DFT results

Task: estimate the DFT-LDA result for SnBaN₃ (space group Pm3̄m, No. 221) (pressure: 1.5 GPa).
Answer: volume 14.6 Å3/atom

Q: What does r²SCAN give for Li2AuSn (space group F-43m)?
A: The volume is 17.0 Å3/atom.
When Li2AuSn (F-43m) is measured, the volume is 16.68 Å³/atom (diffraction).

Q: What does SevenNet-l3i5 (machine-learned potential) give for GaInCu₂O₄ (space group P3̄m1, No. 164)?
A: The volume is 12.7 Å3/atom.

Q: What does GGA-PBE give for SnSi₂ (space group Fm3̄m, No. 225)?
A: The volume is 23.5 Å3/atom.

Task: estimate the DFT-LDA result for CuO (space group P42/mmc) (-1.2% uniaxial strain along [001]).
Answer: volume 10.5 Å3/atom
In the lab, unstrained CuO (C2/c) shows a volume of 10.13 Å³/atom (diffraction).

Q: What does GGA-PBEsol give for SiGe7 (space group P-43m)?
A: The volume is 22.6 Å3/atom.

Task: estimate the optB88-vdW result for rock-salt germanium monosulfide (space group Fm3̄m, No. 225) (pressure: 5 GPa).
Answer: volume 19.5 Å3/atom
In the lab, GeS (Pnma) at ambient pressure shows a volume of 20.48 Å³/atom (diffraction).

Q: What does rVV10 give for SnGeS₂ (space group Pmn2₁, No. 31)?
A: The volume is 24.1 Å3/atom.

Q: What does RPBE give for C15 Ir₂Sr?
A: The volume is 19.8 Å3/atom.

Q: What does GGA-PBEsol give for Al₃PAs₂ (space group P3m1, No. 156)?
A: The volume is 22.1 Å3/atom.

Task: estimate the GGA-PBEsol result for Ga₃AsP₂O₁₂ (space group C2, No. 5).
Answer: volume 13.3 Å3/atom

Task: estimate the GGA-PBEsol result for zinc-blende tungsten carbide.
Answer: volume 12.6 Å3/atom
Measurements on WC (P-6m2) find a volume of 10.38 Å³/atom (300 K, diffraction).

Q: What does SevenNet-l3i5 (machine-learned potential) give for HfNb2VO8 (space group Cmmm) (+0.8% uniaxial strain along [001])?
A: The volume is 12.2 Å3/atom.

Task: estimate the rev-vdW-DF2 result for SnZnSe2 (space group R-3m).
Answer: volume 27.5 Å3/atom

Q: What does SevenNet-0+D3(BJ) (machine-learned potential) give for Zr₂LaNaO₆ (space group Pmma, No. 51) (Pmma ordered phase, 33% dissimilar pairs)?
A: The volume is 13.6 Å3/atom.

Task: estimate the r²SCAN result for Sc₄O₃S₃ (space group P2/m, No. 10) (pressure: 4 GPa).
Answer: volume 15.1 Å3/atom

Task: estimate the GGA-PBE result for LaLi₃ (space group P4/mmm, No. 123).
Answer: volume 26.9 Å3/atom

Task: estimate the GGA-PBE result for In₂Sc₂YN₅ (space group Cmmm, No. 65).
Answer: volume 12.9 Å3/atom

Q: What does r2SCAN+D3(BJ) give for HgPbS₂ (space group R3m, No. 160) (pressure: 6 GPa)?
A: The volume is 21.7 Å3/atom.

Task: estimate the GGA-PBE result for TaVO₄ (space group Cmmm, No. 65).
Answer: volume 11.3 Å3/atom

Q: What does GGA-PBEsol give for Cu₂Ag₃Cl₅ (space group C2/m, No. 12) (biaxially strained by -1% in the (010) plane)?
A: The volume is 20.9 Å3/atom.

Q: What does optB88-vdW give for tungsten trisulfide (space group P4/nmm, No. 129)?
A: The volume is 29.4 Å3/atom.

Task: estimate the GGA-PBE result for PZT 50/50 (space group Amm2, No. 38).
Answer: volume 14.2 Å3/atom

Q: What does DFT-LDA give for Bi8Se3S (space group P3m1)?
A: The volume is 29.6 Å3/atom.

Q: What does rigid-ion Morse (force field) give for SnZn₂GeO₆ (space group R3, No. 146) (biaxially strained by -1.5% in the (0001) plane)?
A: The volume is 10.0 Å3/atom.

Q: What does rigid-ion Morse (force field) give for FeCrO₃ (space group R32, No. 155) (biaxially strained by +0.75% in the (112̄0) plane)?
A: The volume is 9.8 Å3/atom.

Task: estimate the GGA-PBEsol result for sodium ferrite (space group C2/m, No. 12) (-1% uniaxial deformation along [001]).
Answer: volume 10.3 Å3/atom
Experiment gives unstrained NaFeO2 (Pna21) a volume of 13.60 Å³/atom (diffraction).

Q: What does PET-OMat-S (machine-learned potential) give for FeTeSe (space group Pmn21) (-0.75% uniaxial strain along [010])?
A: The volume is 18.8 Å3/atom.

Task: estimate the PET-MAD-S 1.6 (machine-learned potential) result for rock-salt titanium nitride (space group Fm3̄m, No. 225).
Answer: volume 9.5 Å3/atom
Measurements on it find a volume of 9.51 Å³/atom (diffraction).

Q: What does CHGNet 0.3.0 (machine-learned potential) give for V₃RuO₈ (space group Cmmm, No. 65) (remark: doubtful: it relaxed to a cell whose proportions differ from the given one's by over 8%)?
A: The volume is 10.5 Å3/atom.

Q: What does DFT-LDA give for GaIn₃Se₃S (space group P3m1, No. 156)?
A: The volume is 26.3 Å3/atom.

Q: What does GGA-PBEsol give for η-Sn₄Au (space group Ccce, No. 68)?
A: The volume is 24.8 Å3/atom.
Measurements on Sn4Au (Aea2) find a volume of 24.84 Å³/atom (diffraction).